Calculated properties

When Sr substituting for La (9-fold site) in La3Al2O7 (I4/mmm) (1 in 12) is calculated with HSE06 (remark: doubtful), the density of states N(E) averaged over approximately E_F ± 0.4 eV is 0.074 states/eV per atom.

We ran PBEsol on Nb4ZnAlC2 (P-6m2) and found that its density of states N(E) averaged over approximately E_F ± 0.4 eV is 0.433 states/eV per atom.

We ran PBEsol on a neutral La vacancy (next to 3 S and 3 Te) in La8GeTe4S3 (R-3m) (32-atom cell) and found that its density of states N(E) averaged over approximately E_F ± 0.4 eV is 0.448 states/eV per atom.

When purple plague (AuAl2) is calculated with r2SCAN (remark: doubtful), the density of states N(E) averaged over approximately E_F ± 0.4 eV is 0.323 states/eV per atom.

When SrZn3 (C2/m) is calculated with BEEF-vdW, the density of states N(E) averaged over approximately E_F ± 0.4 eV is 0.497 states/eV per atom.

When UPdSn (P6_3/mmc) is calculated with r2SCAN, the density of states N(E) averaged over approximately E_F ± 0.4 eV is 0.786 states/eV per atom, the spin polarization near the Fermi level is 46.82 % and the maximum atom-resolved spin moment is 2.513 μB. As measured, UPdSn (antiferromagnetic phase, P63mc) has an ordered moment of 2 μB (for U).

When a neutral Mg vacancy (V_Mg) (site 2 of 2) in Mg4Ta3MnN8 (R-3m) (32-atom host supercell) is calculated with PBEsol, the density of states N(E) averaged over approximately E_F ± 0.4 eV is 0.294 states/eV per atom, the spin polarization near the Fermi level is -38.20 %, the M_tot per cell is 3.194 μB and the maximum atom-resolved spin moment is 1.647 μB.

When Sc2Mo2C3 (P-1) is calculated with r2SCAN+D3(BJ), the density of states N(E) averaged over approximately E_F ± 0.4 eV is 0.365 states/eV per atom.

We ran r2SCAN on a neutral Hf vacancy (V_Hf) in HfZrFe4 (F-43m) (24-atom host supercell) and found that its density of states N(E) averaged over approximately E_F ± 0.4 eV is 0.633 states/eV per atom, its spin polarization near the Fermi level is -31.14 %, its M_tot per cell is 27.81 μB and its maximum atom-resolved spin moment is 2.464 μB.

When Zr6PtSb2 (P31m) is calculated with SCAN+rVV10, the density of states N(E) averaged over approximately E_F ± 0.4 eV is 0.688 states/eV per atom.

When Sc substituting for Y in YPdZn (P31m) (1 in 9) is calculated with r2SCAN+SOC, the density of states N(E) averaged over approximately E_F ± 0.4 eV is 0.630 states/eV per atom.

We ran r2SCAN+D3(BJ) on a neutral W vacancy (V_W) (next to 1 S and 5 Se) in Ta2W2S3Se5 (Pm) (24-atom host supercell) and found that its density of states N(E) averaged over approximately E_F ± 0.4 eV is 0.453 states/eV per atom.

We ran r2SCAN on a Ge-for-Si substitution (Ge_Si) in Ta2MoSi2 (P4/mbm) (1 of 12 replaced) and found that its density of states N(E) averaged over approximately E_F ± 0.4 eV is 0.541 states/eV per atom.

When ZrIr2Ni (P4/mmm) is calculated with LDA, the density of states N(E) averaged over approximately E_F ± 0.4 eV is 0.800 states/eV per atom.

When Hf6In2N (P-3m1) is calculated with r2SCAN, the density of states N(E) averaged over approximately E_F ± 0.4 eV is 0.771 states/eV per atom.

We ran HSE06 on Nb substituting for Ti in TiNi2ZnAl4 (I4/mmm) (1 in 4) and found that its density of states N(E) averaged over approximately E_F ± 0.4 eV is 0.274 states/eV per atom.